Crystal	Space group	System	Theory	Remark	Result	expt.
Si4C3Ge	Pm, no. 6	(001) biaxial strain, ε = +1%	r²SCAN+D3(BJ)-ATM	-	density of states within about 0.2 eV of the Fermi level 0.106 states/eV per atom	-
Cu5Al3	P-6m2, no. 187	-	DFT (r2SCAN)	-	density of states within about 0.2 eV of the Fermi level 0.239 states/eV per atom	-
ReRh3	P63/mmc	-	DFT-PBEsol	-	density of states within about 0.2 eV of the Fermi level 1.134 states/eV per atom	-
Mn5Co3	Im-3m, no. 229	-	DFT (LDA)	doubtful	density of states within about 0.2 eV of the Fermi level 1.020 states/eV per atom; spin polarisation near the Fermi level 62.24 %; largest spin moment on one atom 2.470 μB	-
CoPtNiAl3	Amm2, no. 38	-	DFT (r2SCAN)	-	density of states within about 0.2 eV of the Fermi level 0.233 states/eV per atom; spin polarisation near the Fermi level 9.03 %; largest spin moment on one atom 1.247 μB	-
Ti2CSi	Pmmn	at 3 GPa	DFT (r2SCAN)	-	density of states within about 0.2 eV of the Fermi level 0.329 states/eV per atom	-
hcp Mg	P6_3/mmc, no. 194	-	DFT-PBEsol	-	density of states within about 0.2 eV of the Fermi level 0.376 states/eV per atom	-
BaAl4	I4/mmm	-3% biaxial strain in the (100) plane	DFT-PBEsol	-	density of states within about 0.2 eV of the Fermi level 0.282 states/eV per atom	-
MoReS2Se2	P-6m2, no. 187	-	DFT (LDA)	-	density of states within about 0.2 eV of the Fermi level 0.550 states/eV per atom; spin polarisation near the Fermi level 1.86 %; largest spin moment on one atom 0.142 μB	-
TaVN2	P4/mmm, no. 123	under 2.5 GPa	DFT-PBEsol	-	density of states within about 0.2 eV of the Fermi level 0.719 states/eV per atom	-
PtNiSi2	Pmc2_1, no. 26	-	DFT-PBE	-	density of states within about 0.2 eV of the Fermi level 0.233 states/eV per atom	-
Ni2Al5	R-3m, no. 166	+1.6% (0001) biaxial strain, out-of-plane dimension fixed	DFT (LDA)	-	density of states within about 0.2 eV of the Fermi level 0.398 states/eV per atom; energy relative to the unstrained cell 5.367 meV/atom; mean in-plane stress, positive in tension 3.819 GPa	-
MoPt9	P-6m2	on the lattice of MoRu9	DFT (r2SCAN)	-	density of states within about 0.2 eV of the Fermi level 1.340 states/eV per atom	-
hcp Co	-	under 20 GPa	DFT (LDA)	-	density of states within about 0.2 eV of the Fermi level 0.987 states/eV per atom; spin polarisation near the Fermi level -27.15 %; largest spin moment on one atom 1.517 μB	Co (P63/mmc) at ambient pressure: ordered moment 1.71 μB (powder, for Co)
InVP2Cl2	Amm2	-	PBE+D3(BJ)	doubtful	density of states within about 0.2 eV of the Fermi level 0.516 states/eV per atom	-
L12 LaSn3	Pm-3m	-	DFT (r2SCAN)	doubtful	density of states within about 0.2 eV of the Fermi level 0.551 states/eV per atom; mean Fermi velocity 6.051 10⁵ m/s	-